First-principles data

Within r²SCAN, Ba₃MgO (space group #221) is found to have a Poisson's ratio (Voigt–Reuss–Hill average) of 0.314, an isotropic aggregate VP of 3.225 km/s, a transverse wave speed cT in a polycrystalline solid of 1.680 km/s and a θD^el of 171.0 K.

ordered Hf₁.₅Ti₀.₅CrIr (space group #107) was studied in r²SCAN (remark: doubtful), where its Poisson's ratio (Voigt–Reuss–Hill average) equals 0.301, its isotropic aggregate VP equals 4.502 km/s, its transverse wave speed cT in a polycrystalline solid equals 2.403 km/s and its θD^el equals 314.5 K.

Within HSE06, Pt6AlIn (space group Fm-3m) is found to have a Poisson's ratio (Voigt–Reuss–Hill average) of 0.346, an isotropic aggregate VP of 4.388 km/s, a transverse wave speed cT in a polycrystalline solid of 2.129 km/s and a θD^el of 286.5 K.

KScTeS (space group C2/m) was studied in PBEsol, where its Poisson's ratio (Voigt–Reuss–Hill average) equals 0.297, its isotropic aggregate VP equals 3.897 km/s, its transverse wave speed cT in a polycrystalline solid equals 2.096 km/s and its θD^el equals 231.1 K.

Within HSEsol, Sc₄P₃Se (space group #221) is found to have a Poisson's ratio (Voigt–Reuss–Hill average) of 0.217, an isotropic aggregate VP of 7.275 km/s, a transverse wave speed cT in a polycrystalline solid of 4.371 km/s and a θD^el of 544.6 K.

Within PBEsol, BaIrGe (space group #198) is found to have a Poisson's ratio (Voigt–Reuss–Hill average) of 0.410, an isotropic aggregate VP of 3.276 km/s, a transverse wave speed cT in a polycrystalline solid of 1.277 km/s and a θD^el of 147.2 K.

half-Heusler ZrNiBi was studied in r²SCAN, where its Poisson's ratio (Voigt–Reuss–Hill average) equals 0.327, its isotropic aggregate VP equals 4.200 km/s, its transverse wave speed cT in a polycrystalline solid equals 2.128 km/s and its θD^el equals 260.5 K.

InS (space group C2/m) was studied in r2SCAN+D3(BJ) (remark: doubtful), where its Poisson's ratio (Voigt–Reuss–Hill average) equals 0.270.

Within PBEsol, Ti₃MoCu₂ (space group #123) is found to have a Poisson's ratio (Voigt–Reuss–Hill average) of 0.369, an isotropic aggregate VP of 5.476 km/s, a transverse wave speed cT in a polycrystalline solid of 2.497 km/s and a θD^el of 344.0 K.

Co₂FeGe (space group #221) was studied in PET-OMat-S (machine-learned potential), where its Poisson's ratio (Voigt–Reuss–Hill average) equals 0.320, its isotropic aggregate VP equals 5.427 km/s, its transverse wave speed cT in a polycrystalline solid equals 2.793 km/s and its θD^el equals 407.9 K.

VPd12 (space group Im-3) was studied in PBEsol, where its Poisson's ratio (Voigt–Reuss–Hill average) equals 0.362.

Within r²SCAN, Fe9AlGa2 (space group P-3m1) is found to have a Poisson's ratio (Voigt–Reuss–Hill average) of 0.361, an isotropic aggregate VP of 5.588 km/s, a transverse wave speed cT in a polycrystalline solid of 2.605 km/s and a θD^el of 380.6 K.

NaHgPbSb (space group #216) was studied in vdW-DF3-opt2, where its Poisson's ratio (Voigt–Reuss–Hill average) equals 0.377.

Within r2SCAN+D3(BJ), Al₂Se₃ (space group #36) (remark: doubtful) is found to have a Poisson's ratio (Voigt–Reuss–Hill average) of 0.265.

Within r²SCAN, TaNb₄Fe (space group #12) is found to have a Poisson's ratio (Voigt–Reuss–Hill average) of 0.380, an isotropic aggregate VP of 4.811 km/s, a transverse wave speed cT in a polycrystalline solid of 2.114 km/s and a θD^el of 276.5 K.

ordered Cs₀.₅Rb₀.₅NbN₂ (space group #216) was studied in PET-OMAD-S (machine-learned potential), where its Poisson's ratio (Voigt–Reuss–Hill average) equals 0.387, its isotropic aggregate VP equals 5.450 km/s, its transverse wave speed cT in a polycrystalline solid equals 2.344 km/s and its θD^el equals 282.5 K.

Within r²SCAN, Co6CuAg (space group Pmm2) is found to have a Poisson's ratio (Voigt–Reuss–Hill average) of 0.333, an isotropic aggregate VP of 5.353 km/s, a transverse wave speed cT in a polycrystalline solid of 2.681 km/s and a θD^el of 393.9 K.

Within PET-MAD-S 1.6 (machine-learned potential), Pb₃CdS₄ (space group #221) is found to have a Poisson's ratio (Voigt–Reuss–Hill average) of 0.290, an isotropic aggregate VP of 3.752 km/s, a transverse wave speed cT in a polycrystalline solid of 2.041 km/s and a θD^el of 230.8 K.

In experiments on W (Im-3m), the Poisson's ratio is 0.28 (wire), the longitudinal speed of sound is 5410 m/s, or 5.41 km/s, the transverse speed of sound is 2.86 km/s (298 K) and the Debye temperature is 400 K (bcc). Within PBEsol, α-W is found to have a Poisson's ratio (Voigt–Reuss–Hill average) of 0.307, an isotropic aggregate VP of 5.147 km/s, a transverse wave speed cT in a polycrystalline solid of 2.717 km/s and a θD^el of 361.3 K.

Y₃Mn₄Sn₄ (space group #71) was studied in PBEsol, where its Poisson's ratio (Voigt–Reuss–Hill average) equals 0.272, its isotropic aggregate VP equals 4.294 km/s, its transverse wave speed cT in a polycrystalline solid equals 2.404 km/s and its θD^el equals 290.3 K.

Lu6Al2N (space group Fm-3m) was studied in PET-OMAD-S (machine-learned potential), where its Poisson's ratio (Voigt–Reuss–Hill average) equals 0.278, its isotropic aggregate VP equals 3.586 km/s, its transverse wave speed cT in a polycrystalline solid equals 1.990 km/s and its θD^el equals 236.5 K.

In experiments on SiO2 (P3221), the Poisson's ratio is 0.08 (quartz). Within PBEsol, alpha-quartz SiO₂ (space group #154) (remark: doubtful: two programs disagree under PBEsol) is found to have a Poisson's ratio (Voigt–Reuss–Hill average) of 0.038.

Within r²SCAN, V₆FeIr (space group #200) is found to have a Poisson's ratio (Voigt–Reuss–Hill average) of 0.288, an isotropic aggregate VP of 6.739 km/s, a transverse wave speed cT in a polycrystalline solid of 3.677 km/s and a θD^el of 520.5 K.

Within PBEsol, Mn3FeBC3 (space group Pm) is found to have a Poisson's ratio (Voigt–Reuss–Hill average) of 0.299, an isotropic aggregate VP of 7.301 km/s, a transverse wave speed cT in a polycrystalline solid of 3.912 km/s and a θD^el of 645.8 K.